DFT results

crystal, symmetry, system, theory, remark, electron affinity (EA) [eV], lab value
Cd3Se2Te, P3m1, "(11-20) surface, d_slab = 6.7 Å", PBE, -, 4.11, -
bismuth selenochloride, Pnma, "(001) surface, d_slab = 11.2 Å", PBE+D4, -, 4.21, -
AgPS3, C2/m, "(110) surface, d_slab = 11.3 Å", PBE, -, 4.24, -
bismuth antimonide, R3m, "(11-20) surface, d_slab = 6.7 Å", HSE06, "doubtful: the step to a band edge, which was taken from another method's bands, may not hold here", 4.21, -
InGaO3, R-3, "(0001) surface, d_slab = 14.3 Å", PBEsol, -, 4.64, -
α-molybdenum trioxide, Pnma, "2D form, 1L", HSE06@PBE, -, 6.33, MoO3 (Pnma): electron affinity 6.4 eV
In2GaP3, Imm2, "(100) surface, d_slab = 6.0 Å", LDA, -, 5.01, -
tungsten ditelluride, -, "substitutional Se impurity at the Te site in a sheet, 1 of 24 replaced", HSEsol, -, 3.39, -
zinc-blende ZnS, -, "(110) surface, d_slab = 15.4 Å", r2SCAN, -, 3.45, "electron affinity 3.8 eV ((110) face, photoemission ionisation energy minus band gap)"
Ge3SSeTe, P3m1, "(11-20) surface, d_slab = 9.9 Å", HSE06, -, 3.97, -
lead sulfite, -, 2D form, HSEsol, -, 1.64, -
wolframite-type scandium tantalate, -, "(001) surface, d_slab = 7.7 Å", PBE, -, 3.47, -